DFT results

## ordered Sc$_{0.75}$Ga$_{0.25}$N [Cmmm]
GW (G₀W₀@PBE) results
calculated minimum direct band gap: 1.306 eV

## MnNiSb$_2$ [P$\bar{3}$m1]
PBE results
remark: not the ground state
cell volume per atom: 18.7 A^3/atom

## Ge [R$\bar{3}$], at p = 8 GPa
Tersoff (force field) results
cell volume per atom: 19.0 A^3/atom
expt.: Ge (Fd-3m) at ambient pressure: volume = 22.63 Å³/atom (diffraction)

## GdCu4Ga4Al4 [I4/mmm]
PBE+U results
total magnetic moment per atom: 0.00 μB/atom

## CaAl2C2 [P2/m]
PBE results
D(E) averaged from about 0.2 eV below to about 0.2 eV above E$_F$: 0.274 states/eV per atom

## CrS$_4$V [P$\bar{6}$m2], -1.5% biaxial strain parallel to (0001)
r2SCAN+rVV10 results
total magnetic moment per atom: 0.15 μB/atom

## C$_5$Si$_3$Ti$_2$ [P3m1], +1% uniaxial deformation along [0001]
PBEsol results
mean transverse normal strain: -0.232 %

## Al$_2$CoNi$_2$ [Imm2]
EAM (force field) results
remark: doubtful: it relaxed to a cell whose proportions differ from the given one's by over 8%
cell volume per atom: 13.2 A^3/atom